Q: What does HSE06 give for SbO₂ in Pna2₁?
A: The a-axis lattice constant is 5.458 angstrom, the lattice parameter b is 4.839 angstrom and the c lattice constant is 11.831 angstrom.
As measured, it has a = 5.456, b = 4.814, c = 11.787 Å (diffraction, on the paper's own axes).

Task: estimate the r²SCAN result for Lu5Sn3 in P63/mcm.
Answer: a-axis lattice constant 8.717 angstrom and c lattice constant 6.356 angstrom

Task: estimate the AM05 result for Tl₄CdI₆ in P4/mnc.
Answer: a-axis lattice constant 9.244 angstrom and c lattice constant 9.767 angstrom
When it is measured, a = 9.222, c = 9.603 Å (Tl4HgBr6 type).

Task: estimate the revPBE+D3 result for α-Sb₂Te₃.
Answer: a-axis lattice constant 4.236 angstrom and c lattice constant 29.570 angstrom
In the lab, it shows a = 4.267, c = 30.451 Å (Bi2Te3-type rhombohedral, 300 K, hexagonal setting, neutron powder diffraction).

Q: What does PBE give for α-ThC₂?
A: The a-axis lattice constant is 6.724 angstrom, the lattice parameter b is 4.256 angstrom, the c lattice constant is 6.736 angstrom and the interaxial angle β is 103.57 degrees.
As measured, it has a = 6.691, b = 4.231, c = 6.744 Å (monoclinic C2/c, powder, on the paper's own axes).

Task: estimate the vdW-DF3-opt2 result for LaCuOS in P4/nmm.
Answer: a-axis lattice constant 3.968 angstrom and c lattice constant 8.427 angstrom
When LaCuOS (P4/nmm) is measured, a = 3.996, c = 8.517 Å (powder, X-ray diffraction).

Q: What does r²SCAN give for antifluorite Li₂Se?
A: The a-axis lattice constant is 5.986 angstrom.
In experiments on it, a = 6.017 Å (295 K).

Q: What does vdW-DF3-opt2 give for cubic Laves phase TaCo₂?
A: The a-axis lattice constant is 6.676 angstrom.
As measured, it has a = 6.729 Å (β, f.c.c.).

Q: What does revPBE give for cubic perovskite CaTiO₃?
A: The a-axis lattice constant is 3.907 angstrom.
In experiments on it, a = 3.81 Å (E2_1 (perovskite type)).

Q: What does HSE06 give for CoP in Pnma?
A: The a-axis lattice constant is 5.028 angstrom, the lattice parameter b is 3.210 angstrom and the c lattice constant is 5.499 angstrom.
In the lab, it shows a = 5.08, b = 3.28, c = 5.59 Å (powder X-ray diffraction, on the paper's own axes).

Q: What does revPBE+D3 give for chalcopyrite CdGeAs2 in I-42d?
A: The a-axis lattice constant is 5.952 angstrom and the c lattice constant is 11.200 angstrom.
In the lab, it shows a = 5.943, c = 11.217 Å (chalcopyrite, 298 K).

Task: estimate the BLYP result for Ga₄SnS₇ in Pc.
Answer: a-axis lattice constant 7.575 angstrom, lattice parameter b 6.662 angstrom, c lattice constant 12.995 angstrom and interaxial angle β 105.66 degrees
Experiment gives it a = 7.269, b = 6.361, c = 12.408 Å (293 K, X-ray diffraction, on the paper's own axes).

Task: estimate the RPBE result for Mg₄₈Si₃₄O₈₅(OH)₆₂ in Pm.
Answer: a-axis lattice constant 7.661 angstrom, lattice parameter b 9.430 angstrom, c lattice constant 44.364 angstrom and interaxial angle β 91.55 degrees

Task: estimate the LDA result for C15 NbCo2 in Fd-3m.
Answer: a-axis lattice constant 6.589 angstrom
As measured, it has a = 6.774 Å (diffraction).

Task: estimate the HSE06+D3 result for zircon-type ScPO₄.
Answer: a-axis lattice constant 6.541 angstrom and c lattice constant 5.758 angstrom
In experiments on it, a = 6.578, c = 5.79 Å (tetragonal).

Task: estimate the PBE+U result for spinel ZnCr₂S₄.
Answer: a-axis lattice constant 10.108 angstrom
In experiments on ZnCr2S4 (Fd-3m), a = 9.986 Å (diffraction).